Calculated properties

potassium metaborate (KBO2) in R-3c by BEEF-vdW -> computed minimum direct band gap 4.25 eV
RbTi2(PO4)3 in R-3c by DFT-PBEsol -> computed minimum direct band gap 2.85 eV
spinel germanium(IV) nitride by DFT-HSE06 -> computed minimum direct band gap 3.52 eV
CsIO3 in R3m, on the r2SCAN structure by evGW0 -> computed minimum direct band gap 5.77 eV; vs experiment: band gap 4.2 eV (powder)